Tl2SeCl4Br2 (I4/mmm, no. 139) ((001) plane strained biaxially by +3%, remaining dimensions unchanged) was studied in SCAN, where its calculated band gap equals 2.55 eV.

Within GAM, Pt5GeP (P4/mmm, no. 123) is found to have a volume of 15.3 Å³ per atom.

Within r2SCAN, V6RhPd (Pm-3, no. 200) is found to have a density of states within about 0.2 eV of the Fermi level of 1.130 states/eV per atom, a shear modulus (Hill average) of 101.1 GPa, a Young's modulus (Hill average) of 263.4 GPa, an elastic constant C11 of 406.6 GPa, an elastic constant C12 of 130.6 GPa and an elastic constant C44 of 81.91 GPa.

UBi2 (Pnma, no. 62) was studied in HSE12s, where its density of states within about 0.4 eV of the Fermi level equals 0.346 states/eV per atom, its spin polarisation near the Fermi level equals 45.32 % and its largest spin moment on one atom equals 2.075 μB. Measurements on UBi2 (P4/nmm) find an ordered moment of 2.1 μB (for U, 80 K).

Within optB88-vdW, MnIrP (P-62m, no. 189) is found to have a density of states within about 0.2 eV of the Fermi level of 0.508 states/eV per atom, a spin polarisation near the Fermi level of -66.76 % and a largest spin moment on one atom of 3.125 μB.

Within BEEF-vdW, CaMo2O5 (Pmmn) (remark: doubtful: it includes the strain energy of another functional's geometry) is found to have an energy of formation of -2.06 eV per atom.

SrGeP2O8 (C2/m) (+1.2% biaxial strain in the (001) plane) was studied in r2SCAN, where its median energy of the optical transitions equals 12.94 eV, its energy relative to the unstrained cell equals 2.304 meV/atom and its mean in-plane stress, positive in tension equals 2.880 GPa.

Within LDA, HRhS2 (Pmn2_1, no. 31) is found to have a volume of 14.8 Å³ per atom.

TiCo (Pm-3m, no. 221) was studied in r2SCAN (remark: not the ground state), where its density of states within about 0.2 eV of the Fermi level equals 0.605 states/eV per atom, its mean Fermi velocity equals 4.168 10⁵ m/s, its spin polarisation near the Fermi level equals 64.72 % and its largest spin moment on one atom equals 1.364 μB.

Cr6FeCo5 (Immm, no. 71) was studied in PBEsol, where its volume equals 11.0 Å³ per atom.

Within PBEsol, FeO (P6_3/mmc, no. 194) (magnetic configuration: parallel) is found to have a volume of 11.1 Å³ per atom. In the lab, FeO (R-3m) shows a volume of 10.07 Å³/atom (8 K, diffraction).

TaMoIr6 (P-6m2, no. 187) was studied in MACE-MPA-0 (machine-learned potential), where its bulk modulus equals 372 GPa.

Within DD-r²SCANH, Bi2O3 (P-42_1c, no. 114) is found to have a calculated smallest direct gap of 2.980 eV. When Bi2O3 (P-421c) is measured, the band gap is 2.58 eV (β, tetragonal).

AsVO4 (I41/a) was studied in PBEsol, where its calculated band gap equals 1.16 eV.

Mg2GeO4 (C2/m, no. 12) was studied in PBEsol, where its calculated smallest direct gap equals 3.123 eV. In the lab, Mg2GeO4 (spinel, Fd-3m) shows an optical gap of 5.1 eV (film, spectroscopic ellipsometry).

BaCa2Cu2In2 (R-3m, no. 166) was studied in PBEsol, where its volume equals 28.2 Å³ per atom.

γ-TeO2 (P212121) (+1% uniaxial strain along [001]) was studied in SG4, where its mean electron mass equals 0.59 electron masses.

Mg4ZnGa (P4/mmm, no. 123) (+3% [100] uniaxial strain) was studied in r2SCAN, where its lattice constant c equals 10.79 Å, its density equals 3.271 g/cm³, its mean distance to the nearest neighbour equals 2.857 Å, its shortest distance from Zn to its first shell of neighbours equals 2.841 Å, its longest distance from Zn to its first shell of neighbours equals 2.841 Å and its mean transverse strain equals -0.957 %.

Within HSE06, AlPd6Te (P4/mmm) (on the lattice of ScPd6Te) is found to have a bulk modulus of 127 GPa.

Cd3ZnS3Te (P3m1, no. 156) (pressurized to 4 GPa) was studied in r2SCAN, where its volume equals 24.6 Å³ per atom.

PbF4 (I-43m, no. 217) (pressurized to 2 GPa) was studied in CHGNet 0.3.0+D3(BJ) (machine-learned potential), where its volume equals 13.5 Å³ per atom. Experimentally, PbF4 (I4/mmm) at ambient pressure has a volume of 14.48 Å³/atom (diffraction).

Within GFN1-xTB (tight binding), NbS2 (R-3m, no. 166) (+2.4% equibiaxial strain in (0001)) is found to have a volume of 16.7 Å³ per atom.

CdHfF6 (P4/mmm, no. 123) (-0.75% equibiaxial strain in (001)) was studied in PBEsol, where its volume equals 19.4 Å³ per atom.

Within PBEsol, NiPt6In (P4/mmm, no. 123) (-1% equibiaxial strain in (100)) is found to have a volume of 14.8 Å³ per atom.

C2P2O6S2 (C2/c, no. 15) (pressurized to 6 GPa) was studied in mBEEF, where its hole mass (harmonic mean over directions) equals 1.021 m_e.

Within r2SCAN, SrAu2Ga2 (Fddd, no. 70) (remark: doubtful) is found to have a lattice constant a of 5.934 Å and a lattice constant c of 13.70 Å.

SrHOBr (P6_3mc, no. 186) was studied in LDA, where its hole mass (harmonic mean over directions) equals 1.243 m_e.

C6H4BClF3NO2 (C2/c) was studied in r²SCAN+D3(BJ), where its hole mass (harmonic mean over directions) equals 6.280 m_e.

Within rev-vdW-DF2, GeAsSe (Pnna, no. 52) is found to have an energy of formation of -0.14 eV per atom.

NiAu3In (I4mm, no. 107) (+1% equibiaxial strain in (100)) was studied in r2SCAN, where its lattice constant c equals 17.43 Å, its density equals 14.98 g/cm³, its mean distance to the nearest neighbour equals 2.755 Å, its shortest distance from Au to its first shell of neighbours equals 2.636 Å, its longest distance from Au to its first shell of neighbours equals 3.330 Å and its strain normal to the (100) plane equals -1.767 %.

Within HSE06, Cd2Pb3SnS6 (P3m1, no. 156) is found to have a volume of 24.0 Å³ per atom.

HfPd6Al (Amm2, no. 38) was studied in r2SCAN, where its energy of formation equals -0.77 eV per atom.